DFT results

Calculations on CH4N2S (space group P-42_1m, No. 113) with HSE06+D3 yield a mean electron effective mass of 1.65 electron masses.
Calculations on VZr3C2P2 (space group P-3m1, No. 164) with PET-MAD-S 1.6 (machine-learned potential) yield a formation energy of -1.12 eV per atom.
With DFT (r2SCAN), we obtain for GeO (space group Cmce, No. 64) a density of 4.781 g/cm³, a mean distance to the nearest neighbour of 1.930 Å, a lattice constant a of 4.482 Å, a lattice constant b of 4.802 Å, a lattice constant c of 11.44 Å and a mean distance from the Ge site to its 4 nearest neighbours of 2.152 Å.
With DFT (r2SCAN), we obtain for SbInO3 (space group Pnma, No. 62) (+1.2% shear strain between [010] and [001]) an energy relative to the unstrained cell of 0.497 meV/atom and a shear stress of 0.979 GPa.
With rVV10, we obtain for CS2 (space group Cmce) (at 4 GPa) (remark: doubtful) a mean electron effective mass of 0.54 electron masses.
With DFT (LDA), we obtain for SnF4 (space group C2/c) a mean electron effective mass of 0.50 electron masses.
With HSE06+D3, we obtain for SnHf2Se6 (space group R-3, No. 148) a density of 6.663 g/cm³, a mean distance to the nearest neighbour of 2.674 Å, a lattice constant a of 6.531 Å, a lattice constant c of 19.22 Å and a mean distance from the Sn site to its 6 nearest neighbours of 2.701 Å.
Calculations on Ti2AlC MAX phase (space group P63/mmc) (+3% biaxial strain in the (10-10) plane) with hybrid DFT (HSE06) yield a volume of 14.4 Å³ per atom.
Calculations on BiAuF6 (space group Fm-3m, No. 225) with DFT (LDA) yield a lowest optical phonon at the zone centre (negative if imaginary) of -46.27 cm⁻¹.
Calculations on C18H10F3NO6S4 (space group P-1, No. 2) (at 2 GPa) with PET-OMat-S+D3(BJ) (machine-learned potential) yield a volume of 10.4 Å³ per atom. Experiment gives C18H10F3NO6S4 (P-1) at ambient pressure a volume of 11.74 Å³/atom (300 K, diffraction).
Calculations on Bi2MgLa (space group I4/mmm, No. 139) with DFT (PBEsol) yield a lowest optical phonon at the zone centre (negative if imaginary) of 48.40 cm⁻¹.
Calculations on SnGeS2Se2 (space group Cm, No. 8) (-1% biaxial strain in the (100) plane) with HSE06+D3 yield a volume of 22.9 Å³ per atom.
Calculations on BiRuBa2O6 (space group Fm-3m, No. 225) with MACE-MPA-0 (machine-learned potential) (remark: not the ground state; without LO-TO splitting) yield a highest zone-center phonon frequency of 631 cm⁻¹.
With hybrid DFT (HSE06), we obtain for CsLaSeTe (space group R3m, No. 160) a volume of 39.8 Å³ per atom.
With RPA@r2SCAN, we obtain for LaFCl2 (space group R3m, No. 160) a formation energy of -3.22 eV per atom.
With HISS, we obtain for HfZrSe2Te2 (space group P2/m, No. 10) (-1.5% uniaxial strain along [100]) a computed band gap of 0.27 eV.
Calculations on Ti4MoPt3 (space group P4/mmm) with PET-OMat-S (machine-learned potential) yield a formation energy of -0.72 eV per atom.
With DFT (r2SCAN), we obtain for Ga4In3PtSr2 (space group P-4m2, No. 115) a formation energy of -0.50 eV per atom.
With WC, we obtain for MgZnGa (space group I4mm) (remark: doubtful) a mean Fermi velocity of 11.73 10⁵ m/s.
With PET-OMat-S (machine-learned potential), we obtain for fct PtFe a volume of 13.0 Å³ per atom. Experimentally, it has a volume of 13.80 Å³/atom (diffraction).
With DD-r2SCANH, we obtain for AlNi2Hf2As (space group I-42d, No. 122) (+2% uniaxial strain along [001], other dimensions held) a computed smallest direct gap of 0.825 eV.
Calculations on ZrCu4Al8 (space group I4/mmm) with PET-OMat-S (machine-learned potential) yield a volume of 14.8 Å³ per atom.
With MACE-MPA-0 (machine-learned potential), we obtain for Cs2H4AsPO8 (space group C2, No. 5) a formation energy of -1.78 eV per atom.
Calculations on Ba2PtCuSb2 (space group P-6m2) with MACE-MPA-0 (machine-learned potential) yield a shear modulus (Hill average) of 26.00 GPa, a Young's modulus (Hill average) of 66.32 GPa, an elastic constant C11 of 103.8 GPa, an elastic constant C12 of 52.49 GPa, an elastic constant C13 of 24.56 GPa and an elastic constant C33 of 60.41 GPa.